Simulation summary

Compound	Space group	Case	Theory	Remark	Result	measured
lead monoxide	-	sheet	TPSS	-	calculated smallest direct gap 2.684 eV	-
calcium titanium oxide	P4mm	-	PBEsol	doubtful	static dielectric constant 48.2	CaTiO3 (Pnma): static permittivity 167.7 (298 K, at 1 kHz)
high quartz (silicon dioxide)	-	-2.4% biaxial strain in the (10-10) plane	HSE06@PBE	-	calculated smallest direct gap 7.632 eV	unstrained SiO2 (P42/mnm): optical gap 8.75 eV (single crystal, 290 K, optical absorption threshold)
ilmenite CdSnO3	R-3	-	PBE	-	energy relative to the C2/m structure -81.12 meV/atom	-
ordered GeS<sub>0.5</sub>Se<sub>0.25</sub>Te<sub>0.25</sub>	Pm	+2% biaxial strain in the (001) plane, other dimensions held	HSE06@PBE	-	calculated smallest direct gap 1.298 eV	-
hcp lanthanum	P6<sub>3</sub>/mmc	started as hcp	rSCAN	-	volume 38.0 Å³/atom	La (Fm-3m): volume 37.30 Å³/atom (diffraction)
Ruddlesden-Popper Sr2ZrO4	I4/mmm	at 4 GPa	PBE	-	volume 15.3 Å³/atom	-
BiSbS<sub>2</sub>I<sub>2</sub>	Pmn2<sub>1</sub>	+1% uniaxial strain along [100]	GW (G0W0@PBE)	-	calculated smallest direct gap 2.272 eV	-
NbZr<sub>2</sub>S<sub>6</sub>	P-3m1	at 3 GPa	r2SCAN+rVV10	-	volume 20.3 Å³/atom	-
CdSiNSb	P3m1	+0.75% uniaxial strain along [1-100]	PBE	-	energy relative to the unstrained cell 0.317 meV/atom; uniaxial stress, positive in tension 0.703 GPa	-
ZrTi2VC4	Pmmm	-3.6% biaxial strain in the (001) plane, other dimensions held	PBE	-	calculated band gap 0.00 eV	-
BaCdNi<sub>4</sub>O<sub>8</sub>	Imm2	-	PBE+U	-	largest spin moment on one atom 1.990 μB	-
ordered Mg<sub>0.25</sub>Zn<sub>0.75</sub>O	P3m1	-1% biaxial strain in the (0001) plane	r2SCAN	-	calculated smallest direct gap 1.661 eV	Mg0.25Zn0.75O (alloy, P63mc): band gap 3.83 eV (film, optical absorption)
In4Ga2As3Sb3	Amm2	at 1.5 GPa	PBEsol	-	longest distance from Sb to its first shell of neighbours 3.035 Å; change in volume -2.879 %	-
indium monosulfide	-	sheet, on the lattice of InSe	HSE06	-	ionization potential 6.64 eV	-
4H-silicon carbide	-	+2.4% biaxial strain in the (0001) plane	PET-OMAD-S+D3(BJ) (machine-learned potential)	-	lowest optical phonon at the zone centre (negative if imaginary) 186.5 cm⁻¹	-
marcasite-type FeSe2	Pnnm	+2.4% uniaxial strain along [010]	PBE	doubtful	energy relative to the unstrained cell 7.712 meV/atom; uniaxial stress, positive in tension 6.088 GPa	-
CdZnSe2	R3m	-	LDA	-	formation energy -0.57 eV/atom	-
ilmenite-type manganese metagermanate	R-3	+2% uniaxial strain along [0001], other dimensions held	PBEsol	-	largest spin moment on one atom 4.286 μB; energy relative to the unstrained cell 3.008 meV/atom; uniaxial stress, positive in tension 4.886 GPa	unstrained MnGeO3 (R-3): ordered moment 4.6 μB (for Mn, 4.2 K, time-of-flight neutron powder diffraction)
ordered Ta<sub>0.5</sub>Nb<sub>0.5</sub>Co<sub>2</sub>	P-3m1	+2% biaxial strain in the (0001) plane	WC	-	density of states within about 0.4 eV of the Fermi level 1.466 states/eV per atom; spin polarisation near the Fermi level -11.42 %; largest spin moment on one atom 1.115 μB	-
ordered Bi<sub>2</sub>S<sub>1.5</sub>Te<sub>1.5</sub>	Immm	at 2 GPa	PBE+D3(BJ)	-	density of states within about 0.2 eV of the Fermi level 0.640 states/eV per atom	-
Li2NbPO6	R3	-	LDA	-	volume 9.2 Å³/atom	-
ordered Ta<sub>0.5</sub>Nb<sub>0.5</sub>N	P2/m	-	LDA	-	volume 10.4 Å³/atom	-
Ba3SrMo4O16	P1	+1.5% biaxial strain in the (010) plane, other dimensions held	PBEsol	doubtful	hole mass (harmonic mean over directions) 3.257 m_e	-